## SmAlO3 (Pnma)
MS2 results
single-crystal elastic constant C33: 405 GPa
single-crystal elastic constant C44: 146 GPa
single-crystal elastic constant C66: 146 GPa

## rutile ZnF2 (P42/mnm)
B3LYP results
static k value: 7.9

## Pb2O3 (P21/c)
revPBE results
a: 7.775 Å
unit-cell edge length b: 5.810 Å
lattice parameter c: 8.079 Å
lattice angle β: 112.43 deg

## orthorhombic KFeO2 (Pbca)
HSEsol results
formation energy per atom: -1.81 eV per atom
observed: formation enthalpy = -691 kJ/mol (298 K, thermochemical tables)

## full-Heusler Ru2MnGe
PBE+D3 results
a: 5.946 Å
observed: a = 5.985 Å (powder)

## OsO4 (C2/c)
HSEsol results
volume per atom: 17.6 Å³/atom
observed: OsO4 (C2): volume = 16.43 Å³/atom (diffraction)

## hexagonal Pd2Ge
rVV10 results
formation energy per atom: -0.46 eV per atom

## orthorhombic Ni3B (Pnma)
rev-vdW-DF2 results
a: 5.155 Å
unit-cell edge length b: 6.607 Å
lattice parameter c: 4.380 Å
observed: a = 5.222, b = 6.617, c = 4.392 Å (polycrystal, 293 K, Guinier powder X-ray diffraction, on the paper's own axes)

## cubic Laves phase YIr2
PET-OMat (a learned potential that was trained on PBE), at its own relaxed structure and not DFT's results
formation energy per atom: -0.82 eV per atom
observed: formation enthalpy = -178.2 kJ/mol, or -0.6156 eV/atom (powder, direct synthesis calorimetry at 1473 K)

## monoclinic TiCl4 (P21/c)
r²SCANh results
a: 9.924 Å
unit-cell edge length b: 6.635 Å
lattice parameter c: 9.946 Å
lattice angle β: 102.04 deg

## jalpaite (Ag3CuS2)
revTPSS results
volume per atom: 17.2 Å³/atom
observed: volume = 18.41 Å³/atom (diffraction)

## K2SiO3 (P21/c)
rev-vdW-DF2 results
a: 6.271 Å
unit-cell edge length b: 12.773 Å
lattice parameter c: 15.749 Å
lattice angle β: 107.39 deg

## monoclinic Li2In2SiSe6 (Cc)
vdW-DF2 results
theoretical minimum direct band gap: 1.08 eV
observed: optical gap = 2.54 eV (at an unstated temperature)

## brownmillerite-type Ca2Fe2O5
rVV10 results
volume per atom: 12.6 Å³/atom
observed: volume = 12.40 Å³/atom (diffraction)

## B1 CaTe
PBEsol, at 300 K with vibrations, on the crystal relaxed again in that results
volume per atom: 31.7 Å³/atom
observed: volume = 31.93 Å³/atom (diffraction)

## DyAs (Fm-3m)
vdW-DF3-opt2 results
formation energy per atom: -1.60 eV per atom
observed: formation enthalpy = -78.1 kcal/mol (NaCl structure)

## beta′-Ni2TiAl
vdW-DF3-opt2 results
a: 5.857 Å
observed: a = 5.85 Å (L2_1 (Heusler))

## monoclinic CsBiGeS4 (P21/c), r2SCAN+rVV10 optimized structure
B3LYP results
theoretical VBM–CBM gap: 2.98 eV
observed: CsBiGeS4 (monoclinic): band gap = 2.28 eV

## chalcopyrite ZnGeP2
rev-vdW-DF2 results
modulus of elasticity in shear (isotropic): 49.2 GPa
effective isotropic Young modulus Y: 122 GPa
Poisson's ratio of a randomly oriented polycrystal: 0.236
single-crystal elastic constant C11: 122 GPa
single-crystal elastic constant C12: 53.5 GPa
single-crystal elastic constant C13: 54.8 GPa

## LiYF4 (I41/a), on the r2SCAN structure
G0W0@r²SCAN, plus r²SCAN's shift by spin-orbit coupling results
theoretical minimum direct band gap: 12.52 eV
observed: optical gap = 10.7 eV (single crystal, reflection spectra)

## tetragonal Tl4CdI6 (P4/mnc)
r2SCAN results
atomization energy per atom: 2.29 eV per atom

## orthorhombic GdPt (Pnma)
PET-OMATPES (a learned potential that was trained on r²SCAN), at its own relaxed structure and not DFT's results
formation energy per atom: -1.31 eV per atom
observed: formation enthalpy = -1.133 eV/atom (powder, direct synthesis calorimetry)

## CdCl2-type NiI2 (R-3m)
vdW-DF3-opt2 results
volume per atom: 27.8 Å³/atom

## CaNb2O6 (Pbcn)
PBE results
formation energy per atom: -2.87 eV per atom
observed: formation enthalpy = -2675.2 kJ/mol (298 K)

## Fe3C-type Pd3Si
PET-OMATPES (a learned potential that was trained on r²SCAN), at its own relaxed structure and not DFT's results
formation energy per atom: -0.59 eV per atom
observed: formation enthalpy = -253 kJ/mol (298 K)

## zincblende GaP, based on the r2SCAN crystal structure
G0W0@r²SCAN results
theoretical minimum direct band gap: 2.89 eV
observed: smallest direct gap = 2.8 eV (zincblende, Γ15v to Γ1c)

## orthorhombic BiMg2VO6 (Pnma)
PBE0 results
optical dielectric constant: 3.55

## cubic Mo3Sb7 (Im-3m)
OFR2 results
volume per atom: 21.9 Å³/atom

## orthorhombic Ba2GdInTe5 (Cmc21)
PBE+D3 results
spin moment of gadolinium: 6.91 μB

## rock-salt YbS (Fm-3m)
BLYP results
modulus of elasticity in shear (isotropic): 43.9 GPa
effective isotropic Young modulus Y: 103 GPa
Poisson's ratio of a randomly oriented polycrystal: 0.176
single-crystal elastic constant C11: 131 GPa
single-crystal elastic constant C12: 14.5 GPa
single-crystal elastic constant C13: 14.5 GPa

## wurtzite AlN (P63mc), on the r2SCAN structure
DD-r²SCANH results
theoretical VBM–CBM gap: 6.65 eV
observed: band gap = 6.0 eV (direct)

## MoPt2-type VPt2 (Immm)
revTPSS results
magnetization M: 0.00 μB per atom